DFT results

1. AuHgK2 in P2_1/m, (10-1) surface plane: r2SCAN meta-GGA work function 1.67 eV
2. CoGe2U2 in C2/m, (20-1) surface plane: r2SCAN meta-GGA work function 3.09 eV
3. Hf2Os3Al in R-3m, (01-12) surface: r2SCAN meta-GGA work function 4.27 eV
4. Sm2FeIr3 in R-3m, (20-25) surface: r2SCAN meta-GGA work function 3.38 eV
5. Ba5In2O2 in C2/m, (010) surface plane: r2SCAN+rVV10 work function 2.64 eV
6. In4PtSr in Cmcm, (100) surface plane: r2SCAN meta-GGA work function 3.87 eV
7. InPdZn in Cmcm, (021) surface plane: r2SCAN meta-GGA work function 4.34 eV
8. La2N in R-3m, (10-14) surface plane: r2SCAN+rVV10 work function 2.80 eV
9. lanthanum tritelluride in Cmcm, (010) surface plane: r2SCAN+rVV10 work function 5.22 eV [lab value: LaTe3 (Cmcm): work function = 4.7 eV (film, 20 nm, (010) face, Kelvin probe force microscopy immediately after exfoliation)]
10. Ti5NbMn4 in P4/mmm, (100) surface, no spin: r2SCAN meta-GGA work function 3.79 eV
11. Fe3Mn in P4/mmm, (110) surface plane: r2SCAN meta-GGA work function 4.54 eV
12. SiTi8 in C2/m, (11-3) surface plane: DFT (PBEsol) work function 3.84 eV
13. Pt2ScSi in Cmcm, (130) surface plane: r2SCAN+rVV10 work function 4.45 eV
14. Ag4RbSb2 in R-3m, (0001) surface plane: r2SCAN meta-GGA work function 1.41 eV
15. FeNi4 in I4/m, (231) surface: r2SCAN meta-GGA work function 4.52 eV [lab value: FeNi4 (Fm-3m): work function = 5 eV]
16. MgHf3N4 in I4/mmm, (100) surface: r2SCAN+rVV10 work function 1.99 eV
17. Au13Pt2 in P-1, (11-3) surface plane: r2SCAN meta-GGA work function 5.27 eV
18. Ir3MgTi2 in P-3m1, (11-20) surface plane: r2SCAN meta-GGA work function 4.55 eV
19. rhodium metal in Fm-3m, (110) surface plane: r2SCAN meta-GGA work function 4.49 eV [lab value: work function = 4.8 eV ((110) face)]
20. Nb4CoSi in P4/mcc, (332) surface, no spin: r2SCAN meta-GGA work function 4.24 eV
21. PtU in Cmcm, (112) surface plane: r2SCAN meta-GGA work function 3.22 eV
22. MoSc2 in Cmcm, (001) surface plane: r2SCAN meta-GGA work function 2.83 eV
23. fluorite-type AuIn2, (100) surface plane: r2SCAN+rVV10 work function 4.42 eV
24. PtPb2 in I4/mcm, (310) surface: DFT (PBEsol) work function 4.02 eV
25. LiPt3 in Pm-3m, (211) surface plane: r2SCAN meta-GGA work function 4.71 eV
26. Ga6Mn5 in C2/m, (20-1) surface plane: r2SCAN meta-GGA work function 4.25 eV
27. Fe2Al in C2/m, (131) surface: r2SCAN meta-GGA work function 4.67 eV
28. Ca4Sn2O in I41/amd, (001) surface: r2SCAN+rVV10 work function 3.37 eV
29. SiW2 in Fddd, (133) surface plane: r2SCAN meta-GGA work function 4.39 eV
30. Hf2VFeAl2 in Cmcm, (110) surface: r2SCAN meta-GGA work function 3.89 eV
31. CuErPt2 in P4/mmm, (212) surface plane: r2SCAN meta-GGA work function 4.10 eV
32. Ge2Hf2Zr in P4/mbm, (201) surface plane: r2SCAN meta-GGA work function 4.14 eV